Simulation summary

LaSi2NbO8 in I-4m2 (using the YSi2NbO8 cell parameters) was studied in PBE, where its calculated minimum direct band gap equals 2.473 eV.
Sc7InN8 in C2/m (+0.75% uniaxial strain along [010]) was studied in PBE, where its calculated minimum direct band gap equals 0.457 eV.
Within r²SCAN, HfGeO4 in Cmmm (on the lattice of TiGeO4) is found to have a calculated minimum direct band gap of 2.506 eV.
Within PBE0, CdI2-type hafnium diselenide (biaxial ε∥ = -3%, (0001) plane) (remark: doubtful: the step to a band edge, which was taken from another method's bands, may not hold here) is found to have a calculated minimum direct band gap of 2.371 eV. When unstrained HfSe2 (1T, P-3m1) is measured, the smallest direct gap is 2.02 eV (reflectivity).